First-principles data

r2SCAN meta-GGA run on MoAs2 in C2/m finished: volume = 17 Å³/atom; vs measured: MoAs2 (C2): volume = 16.77 Å³/atom (diffraction)
r2SCAN, for the best-conducting or the mean polarisation run on Sr₃In in Fm3̄m (remark: above a zero of ε1 at 0.46 eV that is too damped to count) finished: energy of the lowest plasmon for the best-conducting or the mean polarisation = 5.40 eV
r2SCAN meta-GGA run on LaRuBN in P4/nmm finished: energy of formation = -1.0 eV/atom
r2SCAN+rVV10 run on HfOBr in P4/nmm finished: net moment = 0.0 μB/atom
a learned potential, on a structure that the potential relaxed and DFT didn't run on BaBeSb₂ in P4/nmm finished: volume by a learned potential, on a structure that it relaxed and DFT didn't = 27.43 Å³ per atom, formation energy by a learned potential, on a structure that it relaxed and DFT didn't = -0.610 eV per atom, energy above rivals by a learned potential, on a structure that it relaxed and DFT didn't = 37 meV per atom
phonons alone in PBEsol, at 300 K run on Rh3InSnSb in P-6m2 finished: mean free path of electrons at 300 K = 15.8 nm
r2SCAN+rVV10 run on TiBr2 in P-3m1 finished: density = 4.43 g/cm³, energy above competing phases = -37 meV/atom, cohesive energy = 3.99 eV/atom; vs measured: density = 4.66 g/cm³ (CdI2 type, X-ray diffraction)
r2SCAN meta-GGA run on VCrP₂ in P6̄m2 finished: density = 5.34 g/cm³, cohesive energy = 4.35 eV/atom, states at Fermi level = 0.588 per eV per atom
DD-r2SCANH with spin-orbit coupling run on Cs₂PtP₂ in Cmcm finished: calculated band gap = 1.9 eV
r2SCAN meta-GGA run on YFeC in P4₂/mmc finished: calculated band gap = 0.0 eV
DFT (PBEsol) run on TiPd₂Pt in I4/mmm finished: logarithmic mean energy of the phonons that couple = 16.5 meV, product of λ and the phonons' mean square energy = 45 meV²
r2SCAN+rVV10 run on NaMgSb in Pnma finished: density-of-states mass of the electrons = 1.45 mₑ, electron mass in the lightest direction = 0.40 mₑ, electron mass in the heaviest direction = 0.70 mₑ, electrons' distance to the next band at their edge = 0.73 eV, density-of-states mass of the holes = 1.15 mₑ, hole mass in the lightest direction = 0.28 mₑ
DFT (PBEsol) run on silver(II) oxide in P4₂/mmc finished: density = 7.20 g/cm³, states at Fermi level = 0.43 per eV per atom; vs measured: AgO (P21/c): density = 7.483 g/cm³ (298 K)
r2SCAN, for the best-conducting or the mean polarisation run on Li2IrPt in Imm2, wavelength: 633, thickness: 10 finished: energy of the lowest plasmon for the best-conducting or the mean polarisation = 13.18 eV
HSE06 hybrid DFT run on CsPd2Se3 in R-3m finished: calculated band gap = 1.3 eV
Boltzmann equation in r2SCAN+rVV10, with I's mass set to 210 run on samarium oxyiodide in P4/nmm, temperature: 300, mass of: I, mass: 210.0 finished: mean lattice thermal conductivity at 300 K by the Boltzmann equation in r2SCAN, with one element's mass changed = 4.94 W/(m K), lattice thermal conductivity in its best direction at 300 K by the Boltzmann equation in r2SCAN, with one element's mass changed = 7.00 W/(m K), lattice thermal conductivity in its worst direction at 300 K by the Boltzmann equation in r2SCAN, with one element's mass changed = 0.82 W/(m K), ratio of the best direction's lattice thermal conductivity to the worst's at 300 K by the Boltzmann equation in r2SCAN, with one element's mass changed = 8.53, mean lattice thermal conductivity with one isotope of each element at 300 K by the Boltzmann equation in r2SCAN, with one element's mass changed = 4.98 W/(m K), mean width of the phonons, as a share of their frequency, at 300 K by the Boltzmann equation in r2SCAN, with one element's mass changed = 1.4 %
r2SCAN meta-GGA run on YNiC in I4₁md finished: volume = 13 Å³/atom
an optimally tuned hybrid with spin-orbit coupling run on NaGe2H2(OH) in P-3m1 finished: calculated band gap = 2.6 eV
r2SCAN meta-GGA run on TiBeP in P4/nmm finished: energy of formation = -0.7 eV/atom
r2SCAN meta-GGA run on SrCu₂S₂ in P3̄m1 finished: volume = 19 Å³/atom
HSE06 hybrid DFT run on Cd(NH3)2Cl2 in C2/m finished: calculated least direct gap = 5.09 eV
r2SCAN+rVV10 run on Ba₂LaN₂Cl in P3̄m1 (remark: without LO-TO splitting) finished: top optical phonon = 455 cm-1
DFT (PBEsol) run on C15 Laves phase BaRh₂, wavelength: 633, thickness: 10 finished: mean absorption of a small sphere in water from 700 to 1350 nm = 5.2 μm² per μm³, mean ε2 of the transitions between bands from 800 to 2500 nm = 46.2
an optimally tuned hybrid with spin-orbit coupling run on K₂BiH in Cmcm finished: calculated band gap = 1.6 eV
r2SCAN meta-GGA run on yttrium hydride oxide in P4₂/mmc finished: net moment = 0.0 μB/atom
r2SCAN meta-GGA run on In₂AlF₉ in P321 finished: electronic permittivity = 1.98, lowest optical vibration at Γ = 32 cm⁻¹, highest vibration at Γ, with the longitudinal shift = 722 cm⁻¹, mean frequency of the polar vibrations = 126 cm⁻¹
r2SCAN meta-GGA run on CsBaIrH₆ in F4̄3m finished: density = 5.29 g/cm³, energy above competing phases = 6 meV/atom, cohesive energy = 3.23 eV/atom
rev-vdW-DF2 run on NbO₂I in Ama2 finished: volume = 19 Å³/atom
PBEsol, quasi-harmonic to first order run on La(CN₂)F in Cmcm finished: mean linear thermal expansion at 300 K by PBEsol = 14.4 10⁻⁶/K, mean linear thermal expansion from 300 to 1000 K by PBEsol = 15.4 10⁻⁶/K, mean Grüneisen parameter at 300 K by PBEsol = 1.77
r2SCAN meta-GGA run on TiSnO₄ in I4₁md finished: density = 5.66 g/cm³, energy above competing phases = 49 meV/atom, cohesive energy = 5.77 eV/atom
r2SCAN+rVV10 run on AgZn₂GaTe₄ in I4̄2m finished: density = 5.84 g/cm³, energy above competing phases = 5 meV/atom, cohesive energy = 2.86 eV/atom
r2SCAN+rVV10 run on K₂GaAs₂ in Pnma finished: calculated band gap = 1.5 eV